Q: What does r2SCAN+rVV10 give for Ag4ICl8 [C2/m]?
A: The states at Fermi level with spin-orbit coupling is 0.40 per eV per atom.

Q: What does DFT (r2SCAN) give for SrCoGe2 [R-3m]?
A: The wavelength (dip in reflectance) is 410 nm and the reflectance (dip in reflectance) is 30 %.

Task: estimate the r2SCAN+rVV10 result for K2TlInSe4 [I-4].
Answer: energy above hull 58 meV/atom, cohesive energy 3.11 eV/atom, density 4.62 g/cm³ and formation energy with spin-orbit coupling -0.899 eV/atom

Q: What does DFT (r2SCAN) give for Cu4ZnSn [F-43m]?
A: The reflectance (450 nm) is 66 %, the reflectance (550 nm) is 67 %, the reflectance (633 nm) is 75 % and the reflectance (650 nm) is 76 %.

Q: What does r2SCAN+U+rVV10 give for TlHoCoCl6 [P312]?
A: The electron density of states mass is 19 m_e, the effective density of conduction states at 300 K is 2.1e+21 per cm³, the distance to the next conduction band of its spin is 0.61 eV, the hole mass is 1.3 m_e, the hole density of states mass is 2.0 m_e and the effective density of valence states at 300 K is 7.2e+19 per cm³.

Task: estimate the r2SCAN+rVV10 result for C8H8Br2N2OSTe [P-1].
Answer: mean Bader charge (Br) -0.07 e

Task: estimate the hybrid DFT (HSE06) result for ordered Rb0.5K1.5CdPb [Pm].
Answer: calculated band gap 0.26 eV

Q: What does DFT (r2SCAN) give for V2Ni3Ga [Cmmm] (remark: metallic, and in good metals electrons carry most of the heat)?
A: The bulk over shear modulus is 2.54, the longitudinal sound speed is 5.94 km/s, the transverse sound speed is 3.02 km/s, the mean sound speed is 3.38 km/s, the Debye temperature is 438 K and the minimum lattice thermal conductivity is 1.3 W/(m K).

Task: estimate the r2SCAN+U result for Li2CrO3 [C2/c].
Answer: volume 9.9 Å³ per atom

Q: What does r2SCAN+rVV10 give for CoSc7I12 [R-3]?
A: The energy above hull is 0.0 meV/atom, the cohesive energy is 3.86 eV/atom, the density is 4.87 g/cm³ and the formation energy with spin-orbit coupling is -1.246 eV/atom.

Measurements on ZnWO4 (wolframite, P2/c) find a bulk modulus of 145 GPa (powder, high-pressure x-ray diffraction).
Task: estimate the r2SCAN+rVV10 result for zinc tungstate [C2/c].
Answer: gap slope with pressure -108 meV/GPa, calculated gap slope with log volume 4.59 eV, calculated least direct gap slope with log volume 4.43 eV and hydrostatic bulk modulus 42.3 GPa

Task: estimate the DFT (r2SCAN) result for PdTi2S4 [Fd-3m].
Answer: wavelength (dip in reflectance) 410 nm and reflectance (dip in reflectance) 26 %

Q: What does hybrid DFT (HSE06) give for ordered Cs2Cd0.5Zn0.5Pb [C2/m]?
A: The calculated band gap is 0.64 eV.

Q: What does DFT (r2SCAN) give for Y2Cu7 [R-3m]?
A: The colour CIELAB (L*) is 82, the colour CIELAB (a*) is 3, the colour CIELAB (b*) is 9 and the colour CIELAB (C*) is 9.

Task: estimate the DFT (r2SCAN) result for Mg3Rh3Si8 [F-43m].
Answer: unscreened plasma energy of free electrons 2.37 eV, lowest plasmon 18.88 eV, sunlight absorbed by an opaque piece 49 %, daylight through a 10 nm film 28 % and mean interband ε2 from 800 to 2500 nm 21

Q: What does DFT (r2SCAN) give for Sc4Pt3Ge [R-3m]?
A: The absorption of a small sphere in water (400 to 700 nm) is 21 μm²/μm³ and the absorption of a small sphere in water (700 to 1350 nm) is 7.4 μm²/μm³.

Q: What does DFT (r2SCAN) give for Sr3Mg4Ga4 [Immm]?
A: The mean Bader charge (Sr) is 1.30 e, the mean Bader charge (Mg) is 1.28 e and the mean Bader charge (Ga) is -2.25 e.

Q: What does DFT (r2SCAN) give for CaCd4F10 [I4/mmm]?
A: The field gradient Vzz (Ca) is -0.21 ×10²¹ V/m², the field gradient's asymmetry (Ca) is 0.00, the quadrupole coupling size (Ca) is 0.206 MHz and the highest NQR line (Ca) is 0.044 MHz.

Task: estimate the DFT (r2SCAN) result for K2ZrNb6Cl18 [R-3].
Answer: magnetic moment 0.07 μB per atom

Q: What does DFT (r2SCAN) give for PrMn6Sn6 [Immm] (remark: 4f levels left out)?
A: The calculated band gap with spin-orbit coupling is 0.00 eV.

Q: What does DFT (r2SCAN) give for TmScO2Se [P21/m] (remark: 4f levels left out)?
A: The calculated band gap is 2.78 eV.

Q: What does r2SCAN+rVV10 give for C22H20CoN6O10 [P-1]?
A: The Curie Weiss temperature is -0.13 K.

Task: estimate the r2SCAN+rVV10 result for CsPmTiSe4 [P21/m].
Answer: volume 31.7 Å³ per atom

Task: estimate the r2SCAN+rVV10 result for KLiSrBr4 [P21/m].
Answer: mean Bader basin volume (K) 22.5 Å³, mean Bader basin volume (Li) 3.5 Å³, mean Bader basin volume (Sr) 19.8 Å³ and mean Bader basin volume (Br) 42.0 Å³